Calculated properties

| crystal | space group | case | method | remark | result | experiment |
|---|---|---|---|---|---|---|
| Pb3S2Br2 | C2/m | - | DFT-PBEsol | - | unit-cell edge length a 13.84 angstrom; lattice constant b 4.176 angstrom; lattice parameter c 7.836 angstrom; theoretical density 6.308 g/cm³; mean nearest-neighbor separation 2.862 angstrom; lattice angle β of the conventional cell 100.6 ° | - |
| monoclinic In4 S4 Si1 | Cc, monoclinic | -2% uniaxial strain along [010] | SevenNet-l3i5 (machine-learned potential) | - | strain-induced change in total energy 0.453 meV/atom; uniaxial stress (tension positive) -0.273 GPa | - |
| AgNiF4 | P21/c | spins parallel | PBEsol+U | - | calculated electronic band gap 0.0 eV | - |
| tetragonal Ag2 Cu1 Se4 Si1 | I-42m, tetragonal | - | vdW-DF-cx | - | density of states within about 0.2 eV of the Fermi energy 0.609 states/eV per atom | - |
| monoclinic As3 Cu1 Ge2 | Cc, monoclinic | at 1 GPa | SOGGA | - | atomic volume 21 A^3/atom | - |
| rock salt TlCl | - | +1% biaxial strain in the (110) plane | GAM | - | atomic volume 36 A^3/atom | unstrained TlCl (Pm-3m): volume 29.68 Å³/atom (diffraction) |
| SrMoO3 | Imma | +1.5% uniaxial strain along [001] | WC | - | calculated electronic band gap 0.0 eV | - |
| orthorhombic Ba1 Hf2 O6 Pb1 | Pmm2, orthorhombic | +2.25% shear strain between [001] and [010] | HSE06@PBE | - | calculated minimum direct energy gap 4.970 eV | - |
| rhombohedral Ge4 Se2 Sn1 Te3 | R3m, rhombohedral | - | PET-MAD-S 1.6 (machine-learned potential) | doubtful: it relaxed to a cell whose proportions differ from the given one's by over 8% | second-order elastic constant C44 30.67 GPa; isotropic Poisson ratio (VRH) 0.202; longitudinal wave speed cL in a polycrystal 3.160 km s⁻¹; shear sound speed (polycrystalline) 1.930 km s⁻¹; elastic-constant Debye temperature TD 211.0 K | - |
| Bi3NbO7 | C2221 | +2.4% biaxial strain in the (010) plane, other dimensions held | evGW0@r2SCAN | - | calculated minimum direct energy gap 3.107 eV | - |
| tetragonal Ga2 Se2 Te1 | I41md, tetragonal | +0.75% biaxial strain in the (001) plane | r2SCANh | - | calculated minimum direct energy gap 2.733 eV | - |
| tetragonal Ge2 Ir2 U1 | I4/mmm, tetragonal | - | DFT (LDA) | not the ground state | magnetic moment per atom 0.4 μ_B/atom | - |
| hexagonal Si2 Zr1 | P6222, hexagonal | - | MS-B86bl | - | formation energy per atom -0.5 eV/atom | Si2 Zr1 (orthorhombic, Cmcm): formation enthalpy -151.1 kJ/mol |
| borazine (BNH2) | - | at 1.5 GPa | HSE06+D3(BJ) | - | atomic volume 8 A^3/atom | BNH2 (P43212) at ambient pressure: volume 10.14 Å³/atom (diffraction) |
| tetragonal O6 V2 W1 | P42/mnm, tetragonal | -0.75% uniaxial strain along [100] | PET-OMat-S (machine-learned potential) | - | strain-induced change in total energy 0.282 meV/atom; uniaxial stress (tension positive) -1.076 GPa | - |
| Tl3NbO4 | I-42m | - | DFT (LDA) | - | hole effective mass mh* harmonically averaged over directions 0.960 m_e | - |